monoclinic Pt5Ni7 (Cm, no. 8) by r²SCAN → net spin moment 0.6 μ_B/atom
tetragonal La2MnAlO6 (P4/mmm, no. 123) by LDA → net spin moment 0.4 μ_B/atom
orthorhombic FeSnPb (Ima2, no. 46), ferromagnetic (110) planes stacked antiferromagnetically by BLYP → net spin moment 0.0 μ_B/atom
orthorhombic CoNi4Au3 (Cmmm, no. 65) by HSE06 (remark: doubtful: the cell isn't fully relaxed) → net spin moment 0.7 μ_B/atom
monoclinic RhCo5 (C2/m, no. 12) by LDA → net spin moment 1.3 μ_B/atom
Mn2FeCo4Ni5 (Pmm2), +1.5% biaxial strain in the (001) plane by GGA-PBEsol → net spin moment 1.3 μ_B/atom
Heusler FeCo2Ge, (001) plane strained biaxially by +1% by r²SCAN → net spin moment 1.5 μ_B/atom [lab value: unstrained FeCo2Ge (Fm-3m): saturation moment per atom = 1.498 μB (polycrystal, saturation magnetization)]
cubic FeIrNiGa (F-43m, no. 216) by HSE12s → net spin moment 1.5 μ_B/atom
rhombohedral NiMoF6 (R-3, no. 148) by LDA+U → net spin moment 0.0 μ_B/atom
hexagonal ZrMnGaC (P-6m2, no. 187), keeping the TiMnGaC lattice by r²SCAN → net spin moment 0.4 μ_B/atom
tetragonal Mn3Pd3Pt2Ni2 (P4mm, no. 99) by LDA → net spin moment 1.2 μ_B/atom
trigonal RhCo5Ni4 (P3m1, no. 156), (0001) plane strained biaxially by -2.25% by r²SCAN → net spin moment 1.2 μ_B/atom
orthorhombic TbPtC2 (Amm2, no. 38), under uniaxial strain of -2% in the [100] direction by mBEEF → net spin moment 1.4 μ_B/atom
cubic Cs2KMoBr6 (Fm-3m, no. 225) by GGA-PBEsol → net spin moment 0.3 μ_B/atom
UAuCu4 (F-43m), +1.6% uniaxial strain along [001] by LDA (remark: not the ground state) → net spin moment 0.2 μ_B/atom
TiMnPtTl (F-43m) by r²SCAN (remark: doubtful) → net spin moment 0.7 μ_B/atom